DFT results

In4Ga5P9 (space group I-4m2); r²SCAN; D_calc: 4.44 g/cm³; energy above the convex hull of competing phases: 28 meV atom⁻¹; cohesion energy: 3.45 eV per atom
V₂O₅ (vanadium pentoxide) (space group #12); r²SCAN; computed band gap E_g: 2.04 eV; vs experimental value: V2O5 (orthorhombic layered (Pmmn)): optical gap 2.38 eV (optical reflectance)
BaLaScOsSiO₃ (space group #57); r²SCAN; volume per atom: 17.2 Å³ per atom
Sn₄TeSe₇ (space group #160); r2SCAN+rVV10; formation enthalpy: -0.39 eV per atom
Rb2NaCrF6 (space group Fm-3m); r2SCAN+U; energy above the convex hull of competing phases: -57 meV atom⁻¹
PtSnS (space group #29); r2SCAN+rVV10; shear modulus G: 69 GPa; Young's modulus (Y): 177 GPa
CsBiTe2 (space group P-3m1); r2SCAN+rVV10; formation enthalpy: -0.73 eV per atom
Hf₂Cd₂N(0001) (space group #164); r²SCAN; E_surf: 0.94 J m-2
VNiB3 (space group I41/amd); r²SCAN; formation enthalpy: -0.57 eV per atom
TcCu₄₉Ge₆(001) (space group #25); r²SCAN (remark: on the TcCu4Ge2 side of (001), next to Tc); DFT-r2SCAN reaction barrier for H₂O dissociation from the adsorbed molecular precursor: 0.67 eV; DFT-r2SCAN transition-state energy for bond cleavage in H₂O: -0.11 eV; adsorption energy ΔE_ads of H₂O dissociated into neighboring fragments, calculated with r2SCAN: -1.19 eV
Ba3SbTe (space group P3m1), no spin; r2SCAN+rVV10; formation enthalpy: -1.35 eV per atom
PbZrO3 (space group R-3); r2SCAN+rVV10; self-trapping energy for holes: 0.13 eV; self-trapped hole level depth: 0.91 eV
NiTi₄Te₈ (space group #156); r²SCAN; D_calc: 6.25 g/cm³; energy above the convex hull of competing phases: 43 meV atom⁻¹; cohesion energy: 3.93 eV per atom; electronic density of states at the Fermi level N(E_F): 0.34 per eV per atom
Ag2HfO3 (space group C2/m); r2SCANh; volume per atom: 15.0 Å³ per atom
Ir₆Sn₅B₂(101̄0) (space group #189); RPBE; RPBE adsorption energy of H: -0.47 eV; RPBE adsorption energy of O: 0.79 eV; RPBE adsorption energy difference E_ads(H) − E_ads(O): -1.26 eV
Mg13Mn17O48 (space group P-1); r2SCAN+U; computed band gap E_g: 0.34 eV
Tb₃H₅Se₂ (space group #194); r²SCAN; volume per atom: 13.9 Å³ per atom
Sr₃GeO (space group #194); r2SCAN+rVV10; magnetization M: 0.00 μB per atom
ThPt₃Be₂ (space group #191); r²SCAN; D_calc: 14.93 g/cm³; energy above the convex hull of competing phases: 8 meV atom⁻¹; cohesion energy: 6.09 eV per atom; electronic density of states at the Fermi level N(E_F): 0.38 per eV per atom
Zr2GeSeS4 (space group P3m1); HSE06; computed direct gap E_g^dir: 1.54 eV; computed electronic band gap E_g with SOC included: 0.92 eV; D_calc: 3.59 g/cm³; energy above the convex hull of competing phases: 20 meV atom⁻¹
NaYNiGa₃ (space group #119); r²SCAN; volume per atom: 20.1 Å³ per atom
EuZnIn12Se7S7 (space group R3); r2SCAN+rVV10 (remark: the magnetic order is undecided); largest site-resolved magnetic moment: 6.86 μ_B; magnetization: 0.10 T; energy of the lowest non-ferromagnetic order relative to the ferromagnetic state: 0.0 meV per magnetic atom
RhIn₃Te (space group #62); PBEsol; D_calc: 7.66 g/cm³; energy above the convex hull of competing phases: 139 meV atom⁻¹; electronic density of states at the Fermi level N(E_F): 0.36 per eV per atom
ZrNi₄As₂(211) (space group #136), spin-unpolarized; LDA; E_surf: 1.81 J m-2